- GeP (P-6m2): LDA electronic DOS in a window of about ±0.2 eV centered on the Fermi energy 0.422 states/eV per atom, ⟨v_F⟩ 10.91 10⁵ m/s
- YPdCdGe2 (F222, No. 22): r2SCAN lattice constant a 5.885 Å, b 5.893 Å, c 11.21 Å, ρ 7.740 g/cm³, mean nearest-neighbor separation 2.646 Å, avg. distance from Cd to its 8 NNs 2.786 Å
- Ba2Rh (P-3m1, No. 164), on the lattice of Ba2Au: PBEsol (remark: without LO-TO splitting) ω_max(Γ) 93 cm⁻¹
- Zn4Si (I4/m): LDA volume 14.0 Å³/atom
- CoCuIn3 (P3m1, No. 156), +3% biaxial strain in the (11-20) plane: SevenNet-0 (machine-learned potential) E(ε) − E(0) 8.707 meV atom⁻¹, direction-averaged in-plane stress σ_ip (positive for tension) 2.289 GPa
- ordered Ga0.5Al0.5N (P4/mmm, No. 123), +2% biaxial strain in the (100) plane, other dimensions held: PET-MAD-S 1.6 (machine-learned potential) E(ε) − E(0) 14.27 meV atom⁻¹, direction-averaged in-plane stress σ_ip (positive for tension) 12.49 GPa
- KLiWO4 (I-4, No. 82): PET-OMat-S (machine-learned potential) elastic stiffness coefficient c44 14.31 GPa, isotropic Poisson ratio (VRH) 0.223, polycrystalline longitudinal elastic wave velocity v_l 3.147 km/s, transverse elastic wave velocity in the polycrystal 1.880 km/s, Debye temperature derived from elastic moduli 234.3 K
- Ru4ZrGe3 (Im-3m): PBEsol enthalpy of formation -0.41 eV atom⁻¹
- monoclinic NiP2: HSEsol calculated E_g (direct) 1.473 eV; vs lab value: band gap = 0.5 eV (monoclinic, polycrystal, thermal gap, extrapolated to 0 K, resistivity versus temperature)
- KAuI2 (P6_3/mmc, No. 194): HISS+SOC conduction-band effective mass 0.48 m0
- Pb2SnS2Te (P-3m1, No. 164), at 2 GPa: r2SCAN lowest zone-center optical phonon frequency (negative if imaginary) -36.95 cm⁻¹
- Ag2TlBiCl6 (R3, No. 146): DD-PBE0 calculated band-gap energy 4.71 eV
- Hf2V3Co (R-3m), +2% uniaxial strain along [11-20], other dimensions held: HSE06 electronic DOS in a window of about ±0.2 eV centered on the Fermi energy 0.295 states/eV per atom, E(ε) − E(0) 4.913 meV atom⁻¹, uniaxial normal stress (compression negative) 5.074 GPa
- Ba4Zn5Bi (C2/m, No. 12): HSE06 volume 31.8 Å³/atom
- ZrNiCuAl (P-6m2, No. 187): PBEsol electrical resistivity at 300 K 48.2 μΩ cm
- monoclinic InSe, +1.12% shear strain between [010] and [100]: TASK calculated band-gap energy 1.83 eV; vs lab value: unstrained InSe (γ, R3m): band gap = 1.26 eV (single crystal, 300 K, direct)
- B3 MgTe: r2SCAN ρ 3.733 g/cm³, mean nearest-neighbor separation 2.800 Å, lattice constant a 6.466 Å, avg. distance from Mg to its 4 NNs 2.800 Å; vs lab value: a = 6.42 Å (zincblende); MgTe (β, wurtzite, P63mc): density = 3.81 g/cm³
- ordered Mg0.4Zn0.6O (Imm2, No. 44): MS-PBEl volume 12.2 Å³/atom
- MgCd3S2Se2 (R3m), -1% biaxial strain in the (0001) plane: PBEsol volume 20.2 Å³/atom
- MoNiCu (P-6m2, No. 187): HSE06 electronic DOS in a window of about ±0.2 eV centered on the Fermi energy 0.258 states/eV per atom, ⟨v_F⟩ 5.962 10⁵ m/s, Voigt–Reuss–Hill shear modulus 103.6 GPa, Hill-averaged Young's modulus 270.4 GPa, elastic stiffness coefficient c11 389.5 GPa, elastic stiffness coefficient c12 170.6 GPa
- MgAgZn4Al6 (C2/m, No. 12): HSE06 calculated band-gap energy 0.00 eV
- Mg2PN3 (Cmc21), +0.5% uniaxial strain along [001]: PBEsol lowest zone-center optical phonon frequency (negative if imaginary) 228.0 cm⁻¹, ⟨ε_∞⟩ 4.299, long-wavelength index of refraction (isotropic average) 2.073
- α-TeO2, +2.4% uniaxial strain along [100]: r2SCAN (remark: without LO-TO splitting) ω_max(Γ) 779 cm⁻¹; vs lab value: TeO2 (P41212): highest zone-centre phonon = 786 cm⁻¹ (at 85 K, by Raman scattering, on a single crystal)
- RuRh2In2Ga (I4/mmm, No. 139): HSE06 enthalpy of formation -0.56 eV atom⁻¹
- TaTi2Ru3 (P4/mmm, No. 123): LDA enthalpy of formation -0.61 eV atom⁻¹
- Sc2InN3 (Immm, No. 71): r2SCAN lowest zone-center optical phonon frequency (negative if imaginary) 141.7 cm⁻¹, lattice thermal conductivity (κ_xx + κ_yy + κ_zz)/3 at 300 K 15.23 W/(m·K), mean κ_lat of the monoisotopic crystal at T = 300 K 15.24 W/(m·K)
- LuGaTe3 (Cmc21): r²SCAN+D3(BJ) m_h* (harmonic average over directions) 0.330 m0
- MgAgSb (F-43m, No. 216): r²SCAN+SOC electronic DOS in a window of about ±0.2 eV centered on the Fermi energy 0.119 states/eV per atom
- CsAlTe2 (C2/c): vdW-DF3-opt1 calculated band-gap energy 1.92 eV
- ZrPd2P2 (P-3m1, No. 164): PET-OMat-S (machine-learned potential) B_0 142 GPa
- Co2PdPt5 (I4/mmm, No. 139), +2.4% uniaxial strain along [001]: r2SCAN mean strain normal to the load axis -0.801 %
- Ta4ZrNbW2Co4 (Amm2, No. 38), -0.75% biaxial strain in the (001) plane: HSE06 electronic DOS in a window of about ±0.4 eV centered on the Fermi energy 0.639 states/eV per atom, E(ε) − E(0) 1.242 meV atom⁻¹, direction-averaged in-plane stress σ_ip (positive for tension) -1.917 GPa